Calculated properties

We ran r2SCAN on PtAgHg3Cu3 (Pmmm) and found that its heat of formation is 0.11 eV atom⁻¹.
When Pd$_2$In (C2/m, #12) is calculated with HSE06 (remark: doubtful: it includes the strain energy of another functional's geometry), the heat of formation is -0.72 eV atom⁻¹. In experiments on Pd2In (Pnma), the formation enthalpy is -181.2 kJ/mol (powder, 320 K, liquid-tin solution calorimetry).
We ran r2SCAN on Ba$_2$Sr$_8$Mg (C2/m, #12) and found that its heat of formation is 0.03 eV atom⁻¹.
We ran r²SCAN+D3(BJ) on YVGe (P4/nmm) and found that its heat of formation is -0.68 eV atom⁻¹.
When TiNbSb (I4mm, #107) is calculated with LDA (remark: doubtful: it includes the strain energy of another functional's geometry), the heat of formation is -0.37 eV atom⁻¹.
When Ir4CuGa3 (I4/mmm) is calculated with r2SCAN, the heat of formation is -0.35 eV atom⁻¹.
We ran LDA on NiGe$_2$ (Fm$\bar{3}$m, #225) (remark: doubtful: it includes the strain energy of another functional's geometry) and found that its heat of formation is -0.24 eV atom⁻¹.
When Ir4Co (R-3m) is calculated with PET-OMat-S (machine-learned potential), the heat of formation is 0.02 eV atom⁻¹.
We ran PBEsol on Ga$_3$AlN$_3$As (Pm, #6) and found that its heat of formation is -0.44 eV atom⁻¹.
When V$_2$AlN (R$\bar{3}$m, #166) is calculated with r2SCAN, the heat of formation is -0.81 eV atom⁻¹.
When LaIrAuGa$_2$ (P4/nmm, #129) is calculated with r2SCAN, the heat of formation is -0.78 eV atom⁻¹.
We ran PBEsol on Cs$_2$LuAgF$_6$ (Fm$\bar{3}$m, #225) and found that its heat of formation is -2.91 eV atom⁻¹.
We ran r2SCAN on Ta$_3$Si$_5$C$_8$ (P3m1, #156) and found that its heat of formation is -0.07 eV atom⁻¹.
We ran rMS-RPBEl on Hf5Al (P-62m) and found that its heat of formation is -0.12 eV atom⁻¹.
When Hf$_2$Ta$_3$Nb$_3$C$_8$ (C2/m, #12) is calculated with optB86b-vdW (remark: doubtful: it includes the strain energy of another functional's geometry), the heat of formation is -0.80 eV atom⁻¹.
We ran rVV10 on Ta$_4$Se$_3$S$_5$ (Cm, #8) and found that its heat of formation is -0.98 eV atom⁻¹.
We ran rev-vdW-DF2 on CrFeCo$_2$ (C2/m, #12) (remark: doubtful: it includes the strain energy of another functional's geometry) and found that its heat of formation is 0.00 eV atom⁻¹.
When Ta$_2$CN (P$\bar{6}$m2, #187) is calculated with PBEsol, the heat of formation is -0.85 eV atom⁻¹.
When Cu$_2$CdGeSe$_2$Te$_2$ (Fmm2, #42) is calculated with PBEsol, the heat of formation is -0.21 eV atom⁻¹.
We ran MACE-MPA-0 (machine-learned potential) on Hf$_8$NiGe$_3$ (P422, #89) and found that its heat of formation is -0.56 eV atom⁻¹.
When CoPt3 (Pmmm) is calculated with HSE06 (remark: doubtful: it includes the strain energy of another functional's geometry), the heat of formation is -0.29 eV atom⁻¹.
We ran rev-vdW-DF2 on Ni$_{10}$Al$_2$Se$_3$S (Amm2, #38) and found that its heat of formation is -0.44 eV atom⁻¹.
When Ni5Cu (P4/mmm) is calculated with r²SCAN+rVV10 (remark: doubtful: it includes the strain energy of another functional's geometry), the heat of formation is 0.02 eV atom⁻¹.
When Nb2MoW3Cr2N4 (I4mm) is calculated with SevenNet-l3i5 (machine-learned potential), the heat of formation is -0.47 eV atom⁻¹.